{"formula": "LaIrAs", "sg": "I4₁md, No. 109", "xc": "MS0", "average volume per atom [Å³ per atom]": 21.8}
{"formula": "RuBC", "sg": "Pmm2, No. 25", "case": "1/1 SL", "xc": "r2SCAN meta-GGA", "D(E) averaged from about 0.4 eV below to about 0.4 eV above E_F [states/eV per atom]": 0.642}
{"formula": "Pt₂B", "sg": "Pnnm, No. 58", "xc": "r2SCAN meta-GGA", "enthalpy of formation [eV per atom]": -0.29}
{"formula": "zircon-type GdVO₄", "xc": "r2SCAN meta-GGA", "net magnetic moment μ [μB per atom]": 1.17}
{"formula": "Ta₄W₂TiAl", "sg": "P4/mmm, No. 123", "case": "1/1 SL", "xc": "DFT-LDA", "remark": "doubtful: it includes the strain energy of another functional's geometry", "enthalpy of formation [eV per atom]": -0.05}
{"formula": "Zr₈TeSe₂S", "sg": "P2/m, No. 10", "case": "2/2 SL", "xc": "DFT (PBEsol)", "enthalpy of formation [eV per atom]": -0.88}
{"formula": "Ba4CuAuAs2", "sg": "P4/mmm", "case": "1 + 1 superlattice", "xc": "AM05", "harmonic mean of the directional hole effective masses [mₑ]": 0.189}
{"formula": "PdAu", "sg": "Pm3̄m, No. 221", "case": "1/1 SL", "xc": "DFT (PBEsol)", "remark": "doubtful: the average over energy may be far from the value at the Fermi level itself, and can even change the other way", "D(E) averaged from about 0.4 eV below to about 0.4 eV above E_F [states/eV per atom]": 0.836}
{"formula": "ZrTiGe₂O₈", "sg": "P2/c, No. 13", "case": "2/2 SL", "xc": "MACE-MPA-0 (machine-learned potential)", "enthalpy of formation [eV per atom]": -2.49}
{"formula": "BaAg₂", "sg": "P6/mmm, No. 191", "xc": "SevenNet-0 (machine-learned potential)", "enthalpy of formation [eV per atom]": -0.34}
{"formula": "LaNbVSi₂C", "sg": "P4/mmm, No. 123", "case": "1/1 SL", "xc": "MACE-MPA-0 (machine-learned potential)", "elastic modulus C44 [GPa]": 73.54, "Poisson's ratio (Hill)": 0.267, "longitudinal sound velocity v_l (polycrystalline) [km/s]": 6.513, "isotropic aggregate V_S [km/s]": 3.673, "θ_D from the mean sound velocity [K]": 475.7}
{"formula": "Sc₂Se₃", "case": "2D sheet, 2L, θ = 180°, Se aligned over a deeper Se atom", "xc": "rev-vdW-DF2", "computed electronic band gap [eV]": 1.29}
{"formula": "Zn₂VSe₂S₂", "sg": "P4̄, No. 81", "case": "2/2 SL", "xc": "DFT (PBEsol)", "reflectance R at λ = 589 nm [%]": 33.26, "refractive index at 589 nm": 3.575, "extinction coefficient κ (λ = 589 nm)": 0.704, "refractive index at 193 nm": 2.140, "extinction coefficient κ (λ = 193 nm)": 1.491}
{"formula": "Ni₆CuAu", "sg": "P2/c, No. 13", "case": "2/2 SL", "xc": "EAM (force field)", "bulk modulus B_0 [GPa]": 157}
{"formula": "LiTlCl₄", "sg": "C2/m, No. 12", "xc": "rev-vdW-DF2", "enthalpy of formation [eV per atom]": -1.20}
{"formula": "Hf₄Co₂NiPt", "sg": "P1̄, No. 2", "case": "2/2 SL", "xc": "PBEsol+DMFT", "largest persistent d-electron local moment in the paramagnet [μB]": 0.146, "instantaneous d-shell moment (maximum over sites) [μB]": 1.424, "quasiparticle mass renormalisation": 1.115}
{"formula": "Pt₂Ag₅Au₅", "sg": "Pmmm, No. 47", "case": "1/1 SL", "xc": "DFT-LDA", "remark": "doubtful: it includes the strain energy of another functional's geometry", "enthalpy of formation [eV per atom]": 0.00}
{"formula": "ZrNbMo₂Si₂", "sg": "Pmn2₁, No. 31", "xc": "r2SCAN meta-GGA", "enthalpy of formation [eV per atom]": -0.65}
{"formula": "Au", "sg": "Im-3m", "xc": "MACE-MPA-0 (machine-learned potential)", "average volume per atom [Å³ per atom]": 18.2, "experiment": "Au (Fm-3m): volume = 16.88 Å³/atom (293 K, diffraction)"}
{"formula": "RbKNb₂O₆", "sg": "Amm2, No. 38", "case": "2/2 SL", "xc": "SevenNet-l3i5 (machine-learned potential)", "average volume per atom [Å³ per atom]": 14.1}
{"formula": "Ge2STe", "sg": "Pm", "xc": "DFT (PBEsol)", "remark": "doubtful: it includes the strain energy of another functional's geometry", "enthalpy of formation [eV per atom]": -0.11}
{"formula": "MgPb₂SnSe₂S₂", "sg": "Cm, No. 8", "case": "1/1 SL", "xc": "DFT (PBEsol)", "remark": "doubtful: the gap is so narrow that the bands may be inverted", "harmonic mean of the directional hole effective masses [mₑ]": 0.172}
{"formula": "SiS₂", "case": "2D sheet, 2L, θ = 180°, S aligned over a deeper S atom", "xc": "r²SCAN+D4", "bilayer E_bind per unit area [J/m²]": 0.237}
{"formula": "OsRuN₄", "sg": "Pmn2₁, No. 31", "case": "2/2 SL", "xc": "PET-OMat-S (machine-learned potential)", "Hill-averaged shear modulus G_H [GPa]": 174.6, "VRH-averaged elastic modulus E [GPa]": 441.1, "Poisson's ratio (Hill)": 0.264, "longitudinal sound velocity v_l (polycrystalline) [km/s]": 7.202, "isotropic aggregate V_S [km/s]": 4.081, "θ_D from the mean sound velocity [K]": 645.5}